{"compound": "full-Heusler Co₂FeGa", "experimental value": "band gap = 0 eV (metallic, no gap)", "method": "r2SCAN+DMFT at 600 K with a fixed double counting", "daylight transmittance of a metal's 10 nm film by DMFT [%]": 24, "paramagnet's gap in DMFT's optics [eV]": 0.0, "weight of the conductivity under 0.5 eV by DMFT, as a share of the bands' [%]": 55, "absorption coefficient at 5000 nm by DMFT [per μm]": 19.8, "reflectance at 5000 nm by DMFT [%]": 78, "solar absorptance of a flat surface by DMFT [%]": 38.4}
{"compound": "Li₂TiTeO₆", "space_group": "No. 13", "method": "r2SCAN with independent particles and HSE06's gap, where absorption reaches 1 per μm", "remark": "0.39 eV above the gap", "photon energy at which absorption reaches 1 per μm [eV]": 4.53}
{"compound": "tantalum cobalt carbide Ta₂Co₆C", "space_group": "No. 225", "method": "r2SCAN, with independent particles", "film's extinction coefficient k at 365 nm": 3.31, "film's refractive index n at 365 nm": 2.68}
{"compound": "CaNiSi2O6", "space_group": "C2/c", "method": "r2SCAN", "net moment [μB per atom]": 0.00}
{"compound": "yttrium titanium oxide Y₂Ti₃O₉", "space_group": "No. 62", "method": "r2SCAN+rVV10", "shear modulus [GPa]": 102, "Young's modulus [GPa]": 260}
{"compound": "Rb2SiS3", "space_group": "C2/m", "method": "r2SCAN", "density [g/cm³]": 2.72, "energy above competing phases [meV/atom]": -40, "cohesive energy [eV/atom]": 3.82}
{"compound": "silver rhodium sulfide AgRhS₂", "space_group": "No. 166", "system": "(01-12) face", "method": "r2SCAN+rVV10", "ionization potential [eV]": 5.57}
{"compound": "indium selenide In₃Se₄", "space_group": "No. 227", "method": "r2SCAN+rVV10", "density [g/cm³]": 5.75, "energy above competing phases [meV/atom]": 58, "cohesive energy [eV/atom]": 3.29, "states at Fermi level [per eV per atom]": 0.30}
{"compound": "PbS2", "space_group": "P63mc", "method": "HSE06+D3", "energy of formation [eV per atom]": -0.01}
{"compound": "magnesium beryllium selenide MgBeSe₂", "space_group": "No. 122", "method": "PBEsol, with HSE06's band energies", "weighted hole mobility [cm²/(V s)]": 44, "hole mobility in the basal plane, where the crystal is tetragonal, trigonal or hexagonal [cm²/(V s)]": 51}
{"compound": "Zr₄BN", "space_group": "No. 74", "method": "r2SCAN", "plasma energy in r2SCAN [eV]": 2.64, "resistivity at 300 K of a square wire 8 nm wide in r2SCAN [μΩ cm]": 56.2, "phonon-limited resistivity at 77 K by Ziman's formula in r2SCAN [μΩ cm]": 3.85, "Drude lifetime of the electrons at 300 K [fs]": 21.7, "rise of the phonon-limited resistivity with temperature at 300 K in r2SCAN [% per K]": 0.404, "ratio of the highest to the lowest resistivity by direction in r2SCAN": 1.32}
{"compound": "Sc-Zn-Al compound Sc₄ZnAl₃", "space_group": "No. 166", "system": "(10-10) face", "method": "r2SCAN", "work function [eV]": 3.59}
{"compound": "Ba3NiO5", "space_group": "I4/mcm", "system": "gap: HSE06", "method": "an index that was given by hand", "remark": "with an index that was given by hand", "mask's difference in best focus between two pitches [nm]": 14.6, "thickness for an optical density of 3 at 193 nm [nm]": 233, "contrast of the mask's dense lines [%]": 99.8, "film's refractive index n at 193 nm": 2.03}
{"compound": "BaTi6O13", "space_group": "P-1", "method": "r2SCANh", "calculated least direct gap [eV]": 4.07, "calculated band gap with spin-orbit coupling [eV]": 4.04, "density [g/cm³]": 4.60, "energy above competing phases [meV/atom]": 2}
{"compound": "CaAuGa", "space_group": "Pnma", "method": "r2SCAN", "net moment [μB per atom]": 0.00}
{"compound": "chromium titanium oxide CrTi₂O₅", "space_group": "No. 2", "method": "Boltzmann equation in r2SCAN+U", "remark": "without scattering by spins", "ratio of the best direction's lattice thermal conductivity to the worst's at 300 K by the Boltzmann equation in r2SCAN+U": 1.22, "lattice thermal conductivity in its worst direction at 300 K by the Boltzmann equation in r2SCAN+U [W/(m K)]": 12.80, "mean lattice thermal conductivity at 300 K by the Boltzmann equation in r2SCAN+U [W/(m K)]": 14.17, "mean lattice thermal conductivity in r2SCAN+U at 300 K in grains of 50 nm [W/(m K)]": 6.9}